First-principles data

trigonal Ba<sub>2</sub>O<sub>9</sub>SnSrZr<sub>2</sub> in P3m1, 16 GPa by HSE06@PBE -> theoretical smallest direct gap 6.304 eV
BN, two-dimensional (2D) nanosheet by PBEsol0 -> theoretical smallest direct gap 6.821 eV
rutile TiO2 in P42/mnm, -0.8% uniaxial strain along [001] by GFN1-xTB (tight binding) -> theoretical smallest direct gap 1.509 eV [experiment: unstrained TiO2 (rutile, P42/mnm): smallest direct gap 3.2 eV]
FeSi-type RuSi, (001)-plane biaxial strain: +1.2% by HSE06@PBE (remark: doubtful: the step to a band edge, which was taken from another method's bands, may not hold here) -> theoretical smallest direct gap 0.444 eV [experiment: unstrained RuSi (P213): band gap 0.31 eV (activated resistivity)]
monoclinic Al<sub>3</sub>B<sub>2</sub>GaP<sub>6</sub> in Cm, -4.5% biaxial strain in (100), no Poisson relaxation by HSE06@PBE -> theoretical smallest direct gap 1.295 eV
hexagonal O<sub>2</sub>Si in P6<sub>4</sub>22, uniaxially strained by +2.4% along [1-100] by RPBE -> theoretical smallest direct gap 6.056 eV [experiment: unstrained O2Si (P42/mnm): optical gap 8.75 eV (single crystal, 290 K, optical absorption threshold)]
CdCl<sub>4</sub>Zn, two-dimensional (2D) nanosheet by GGA-PBEsol -> theoretical smallest direct gap 4.140 eV
2H-CSi in P6<sub>3</sub>mc, 15 GPa by HSE -> theoretical smallest direct gap 5.225 eV [experiment: CSi (cubic, F-43m) at ambient pressure: smallest direct gap 6.0 eV (300 K)]
rhombohedral Ge<sub>3</sub>N<sub>8</sub>Si<sub>3</sub> in R3, (10-10)-plane biaxial strain: +2% by GGA-PBEsol -> theoretical smallest direct gap 2.745 eV
β-NaS in P6<sub>3</sub>/mmc, +1% biaxial strain in (0001), no Poisson relaxation by GW (G₀W₀@PBE) -> theoretical smallest direct gap 2.990 eV
Hf2ZrS4Se2, sheet, +3.2% uniaxial strain along a shortest lattice vector, other dimensions held by GLLB-SC -> theoretical smallest direct gap 2.427 eV
monoclinic SSeZr in C2/m, uniaxially strained by +1.5% along [010] by optB88-vdW -> theoretical smallest direct gap 0.733 eV
β-GaSe by GW (G₀W₀@PBE) -> theoretical smallest direct gap 1.793 eV [experiment: smallest direct gap 1.97 eV (powder, diffuse reflectance)]
hexagonal La<sub>2</sub>O<sub>3</sub> in P-3m1, uniaxially strained by +1% along [0001] by HSE06@PBE -> theoretical smallest direct gap 5.901 eV [experiment: La2O3 (C-form, Ia-3): optical gap 5.6 eV (film, onset of strong absorption, UV absorption edge)]
rock-salt NaCl in Fm-3m by r²SCAN -> theoretical smallest direct gap 5.987 eV [experiment: band gap 8.5 eV (rock-salt, approximate)]
Li2AgAlN2 in Pmn21, at 12 GPa by GW (G₀W₀@PBE) (remark: doubtful: the step to a band edge, which was taken from another method's bands, may not hold here) -> theoretical smallest direct gap 0.837 eV
calcite-type CCdO<sub>3</sub>, (0001)-plane biaxial strain: +4.5% by HSE06@PBE -> theoretical smallest direct gap 5.122 eV
Mg2Cl3Br in P3m1 by HSE06@PBE -> theoretical smallest direct gap 5.782 eV
tetragonal Al<sub>2</sub>BiLuO<sub>6</sub> in P4/mmm, 2.5 GPa by revPBE -> theoretical smallest direct gap 3.052 eV
trigonal AlCu<sub>2</sub>GaO<sub>4</sub> in P-3m1, +2.4% biaxial strain in (0001), no Poisson relaxation by SCAN -> theoretical smallest direct gap 2.390 eV
hexagonal AsBaLi in P-6m2, (0001)-plane biaxial strain: +1.2% by r²SCAN -> theoretical smallest direct gap 0.946 eV
Cd4Mg2SeS5 in P3m1 by HSE06@PBE -> theoretical smallest direct gap 1.874 eV
tetragonal AlN<sub>3</sub>Sc<sub>2</sub> in I-4m2 by GW (G₀W₀@PBE) -> theoretical smallest direct gap 3.505 eV
orthorhombic Al<sub>2</sub>Ga<sub>2</sub>InSb<sub>5</sub> in Imm2, (100)-plane biaxial strain: +1% by SCAN -> theoretical smallest direct gap 0.289 eV
villiaumite (FNa) by PBE0@PBE -> theoretical smallest direct gap 9.269 eV [experiment: band gap 11.5 eV (approximate)]
tetragonal Al<sub>2</sub>HfO<sub>6</sub>Sr in I-42m by HSE06@PBE -> theoretical smallest direct gap 5.057 eV
tetragonal AlLaO<sub>3</sub> in I4/mcm by HSE06@PBE -> theoretical smallest direct gap 5.352 eV [experiment: AlLaO3 (R-3c): band gap 5.6 eV (single crystal, optical measurement)]
orthorhombic Ge<sub>2</sub>Si<sub>3</sub> in Imm2, uniaxially strained by +1% along [001] by GFN1-xTB (tight binding) (remark: doubtful: the gap is so narrow that the bands may be crossed or inverted) -> theoretical smallest direct gap 0.263 eV
rhombohedral HfO<sub>4</sub>Sn in R-3m by HSE -> theoretical smallest direct gap 4.367 eV
monoclinic Al<sub>3</sub>GaN<sub>4</sub> in Cm by GGA-PBEsol -> theoretical smallest direct gap 3.455 eV [experiment: Al3GaN4 (alloy, P63mc): band gap 5.2 eV (film, doped, 295 K, photoluminescence)]
trigonal Se<sub>4</sub>SnTi in P3m1, 1.5 GPa by PBE0 (remark: doubtful: the step to a band edge, which was taken from another method's bands, may not hold here) -> theoretical smallest direct gap 1.454 eV
monoclinic BiSSeTl in C2/m by HSE -> theoretical smallest direct gap 0.798 eV [experiment: BiSSeTl (trigonal layered, hexagonal setting, S/Se disordered, R-3m): band gap 0.03 eV (2 K, infrared magneto-transmission)]